{"compound": "RbY2InS4", "space_group": "P-6m2", "system": "+2% biaxial strain in the (11-20) plane, other dimensions held", "method": "r2SCAN", "remark": "without LO-TO splitting", "highest phonon wavenumber at q = 0 (without LO–TO splitting) [1/cm]": 303}
{"compound": "LuSbI6", "space_group": "C2", "method": "rVV10", "remark": "without LO-TO splitting", "highest phonon wavenumber at q = 0 (without LO–TO splitting) [1/cm]": 152}
{"compound": "9R-BaRuO3", "system": "uniaxial [0001] strain of +1.6%", "method": "r2SCAN", "remark": "without LO-TO splitting", "highest phonon wavenumber at q = 0 (without LO–TO splitting) [1/cm]": 646, "experimental value": "unstrained BaRuO3 (9-layer polytype, R-3m): highest zone-centre phonon = 625 cm⁻¹ (single crystal, 300 K, Raman scattering)"}
{"compound": "ZrSn2Se6", "space_group": "R-3", "method": "HSE06+D3(BJ)", "remark": "without LO-TO splitting", "highest phonon wavenumber at q = 0 (without LO–TO splitting) [1/cm]": 263}